DFT results

Compound & Space group & Case & Functional & Computed E_gap [eV] & expt. \\
\hline
rhombohedral BN & - & - & r²SCAN & 4.6 & optical gap = 5.95 eV (3-layer polytype, 8 K, micro-photoluminescence) \\
YSc2In2N5 & Immm, #71 & (010) surface, 7.0 Å thick layer & GGA-PBEsol & 0.8 & - \\
CdCl2 & R-3m, #166 & freestanding sheet, 3-layer & rev-vdW-DF2 & 3.5 & bulk CdCl2 (R-3m): band gap = 6.4 eV (single crystal, near-normal-incidence reflectance) \\
HfSiO4 & Cmmm & (010) surface, 9.8 Å film & GGA-PBEsol & 1.0 & bulk HfSiO4 (amorphous): band gap = 6.0 eV \\
In2AlAsSb2 & Imm2, #44 & (010) surface, 13.2 Å thick layer & HSE06@PBE & 1.0 & - \\
NiCu2Al & F-43m & (110) surface, 6.0 Å film & r²SCAN & 0.0 & - \\
NaLaTi2O6 & I-42m, #121 & (100) surface, 5.5 Å thick layer & GGA-PBE & 3.1 & - \\
Ir4Pt2CoNiSi8 & Cm, #8 & - & r²SCAN & 0.0 & - \\
PtNi4 & C2/m, #12 & (100) surface, 7.2 Å thick layer & GGA-PBEsol & 0.0 & - \\
β-Al2TiO5 & - & - & AM05+U & 3.4 & - \\
Na3LiAgCl3Br2 & Imm2, #44 & - & r2SCAN+rVV10 & 3.4 & - \\
Pd3P2S8 & P-3m1, #164 & freestanding sheet, 2-layer & PBE+D3(BJ) & 1.6 & Pd3P2S8 (P-3m1): optical gap = 2.57 eV (nanostructure, 2 layers, UV-Vis absorption onset) \\
Al3N2P & Imm2 & (100) surface, 10.0 Å film & LAK & 2.4 & - \\
CdSe & - & (110)-oriented film, ~13 Å thick, outermost Se replaced by Te & HSE06@PBE & 1.5 & - \\
Fe2Ni3 & - & (001) film, about 13 Å thick ({110} on the underlying cubic axes) & AM05 & 0.0 & - \\
theta-Al2O3 & - & (001) surface, 16.5 Å thick layer & GGA-PBE & 2.8 & bulk Al2O3 (θ, C2/m): band gap = 7.4 eV \\
TaMoCo2 & Pmmm, #47 & - & GGA-PBEsol & 0.0 & - \\
InAs & I-4m2 & - & GGA-PBEsol & 0.0 & InAs (zincblende, F-43m): band gap = 0.35 eV (300 K) \\
NaLuO2 & I41/amd, #141 & - & r²SCAN & 4.5 & - \\
TiO2-II & Pbcn, #60 & (010) surface, 11.2 Å thick layer & GGA-PBEsol & 2.6 & TiO2 (Pbcn): band gap = 3.18 eV (powder, nanostructure, valence-loss EELS and UV-VIS diffuse reflectance) \\
Al4P3As & R3m, #160 & (11-20) surface, 9.8 Å thick layer & PBE+D3(BJ) & 0.9 & - \\
Mg6SiGe2 & Immm, #71 & - & HSE & 0.6 & - \\
ferroelectric LiTaO3 & R3c & (11-20) surface, 10.3 Å film & HSE & 5.0 & bulk LiTaO3 (R3c): band gap = 4.5 eV (UV absorption edge) \\
AuAg & P-6m2, #187 & - & GGA-PBEsol & 0.0 & - \\